{"compound": "B2Nb", "space_group": "P6/mmm", "measured": "formation enthalpy -219 kJ/mol (298 K, calorimetry)", "method": "PBEsol on rescaled r2SCAN geometries", "E_form [eV per atom]": -0.79}